calcium zinc vanadium fluoride (CaZnVF6) (space group P-31c) was studied in r2SCAN+U (remark: without LO-TO splitting), where its top zone-centre optical mode equals 489 cm^-1. Within DFT-r2SCAN, magnesium silicide (Mg15Si) (space group P-6m2) (remark: without LO-TO splitting) is found to have a top zone-centre optical mode of 281 cm^-1. lanthanum copper palladium oxide (La2CuPdO6) (space group R-3) was studied in DFT-r2SCAN (remark: has imaginary modes; without LO-TO splitting), where its top zone-centre optical mode equals 574 cm^-1. Within r2SCAN+rVV10, CuInTeS (space group Cc) (remark: without LO-TO splitting) is found to have a top zone-centre optical mode of 298 cm^-1. Within r2SCAN+rVV10, NaAcPo2 (space group R-3m) (remark: without LO-TO splitting) is found to have a top zone-centre optical mode of 137 cm^-1. Within DFT-r2SCAN, spinel HgAl2S4 (remark: without LO-TO splitting) is found to have a top zone-centre optical mode of 432 cm^-1. Within DFT-r2SCAN, calcium scandium titanium oxide (CaSc2TiO6) (space group R3) (remark: without LO-TO splitting) is found to have a top zone-centre optical mode of 681 cm^-1. r-BN was studied in r2SCAN+rVV10 (remark: without LO-TO splitting), where its top zone-centre optical mode equals 1372 cm^-1. When BN (R3m) is measured, the highest zone-centre phonon is 1366 cm⁻¹ (rhombohedral, ABC stacking, powder, Raman spectroscopy).